We ran r2SCAN on Lu6Ni2Ga (Immm) and found that its E_f is -0.4 eV/atom.
We ran r2SCAN on tetragonal YbMgS₂ (P4/mmm) and found that its shear modulus of elasticity is 49 GPa and its Young's modulus of elasticity is 120 GPa.
We ran r2SCAN on cubic TaVMn₂ (Fm3̄m) and found that its net spin moment is 0.0 μB/atom.
We ran r2SCAN+U on monoclinic Ni₄CoO₈ (C2/m) and found that its volume per atom is 10 Å³/atom.
We ran r2SCAN on trigonal CaMg₂As₂ (P3̄m1) and found that its E_f is -1.1 eV/atom.
When tetragonal Cu₂WO₄ (I4₁/a) is calculated with r2SCAN+U, the E_f is -1.3 eV/atom.
We ran r2SCAN+rVV10 on tetragonal Ca₂MnN₂ (I4/mmm) and found that its net spin moment is 0.0 μB/atom.
We ran r2SCAN+rVV10 on tetragonal BiF₅ (I4/m) and found that its ρ_calc is 5.99 g/cm3, its energy above the convex hull of competing phases is -120 meV per atom and its atomisation energy per atom is 3.14 eV/atom. In the lab, BiF5 (I4/m) shows a density of 5400 kg/m³ (298 K).
We ran r2SCAN on tetragonal TaIr₅P (P4/mmm) and found that its ρ_calc is 19.02 g/cm3, its energy above the convex hull of competing phases is -5 meV per atom, its atomisation energy per atom is 7.35 eV/atom and its N(EF) is 0.39 per eV per atom.
We ran HSE06 on Aurivillius-phase BaBi₂Nb₂O₉ and found that its net spin moment is 0.0 μB/atom.
We ran r2SCAN+rVV10 on TiVO4 (Cmc21) and found that its calculated smallest valence-to-conduction band separation at the same k-point is 0.49 eV.
We ran r2SCAN+U on monoclinic CrOsO₄ (P2₁/c) and found that its E_f is -1.7 eV/atom.
We ran r2SCAN+rVV10 on triclinic Hg₃B₄O₈ (P1̄) and found that its net spin moment is 0.0 μB/atom.
When tetragonal HfOCl₂F (P4₂/mmc) is calculated with r2SCAN, the maximum on-site magnetic moment is 0.55 μ_B, the μ_0M_s is 0.10 T and the energy of the lowest non-ferromagnetic order relative to the ferromagnetic state is 0.0 meV per magnetic atom.
We ran r2SCAN+U on tetragonal Rb₂CoCl₂F₄ (I4/mmm) and found that its volume per atom is 20 Å³/atom.
When TlAgHgTe2 (Cmc21) is calculated with r2SCAN+rVV10, the volume per atom is 31 Å³/atom.
We ran PBE on cubic NiAlGe (F4̄3m) and found that its net spin moment is 0.0 μB/atom.
We ran r2SCAN+rVV10 on KAg2NbSe4 (I-42m) and found that its E_f is -0.7 eV/atom.
When orthorhombic Na₂ZnGe (Cmcm) is calculated with r2SCAN, the volume per atom is 23 Å³/atom. Measurements on it find a volume of 23.45 Å³/atom (167 K, diffraction).
When rhombohedral BaZrCl₆ (R3̄) is calculated with PBE, the E_f is -2.1 eV/atom.
We ran r2SCAN on trigonal NiIn₂Sn (P3̄m1) and found that its ρ_calc is 7.79 g/cm3, its energy above the convex hull of competing phases is 39 meV per atom, its atomisation energy per atom is 3.29 eV/atom and its N(EF) is 0.34 per eV per atom.
When (H3O)Cl·H2O (Pm) is calculated with r2SCAN, of the electrons alone, the refractive index n is 1.518 and the double refraction is 0.133.
We ran the learned potential PET-MAD, at its own relaxed structure and not DFT's on ScPdCuGa (P4/nmm) and found that its MLIP-relaxed volume is 15.75 Å³/atom, its formation energy ΔEf with structures relaxed and evaluated by a machine-learned interatomic potential is -0.489 eV/atom and its energy relative to competing phases from a machine-learning potential at its own optimized geometries is 194 meV per atom.
We ran r2SCANh on orthorhombic BaBiO₂I (Cmcm) and found that its calculated energy gap is 4.1 eV.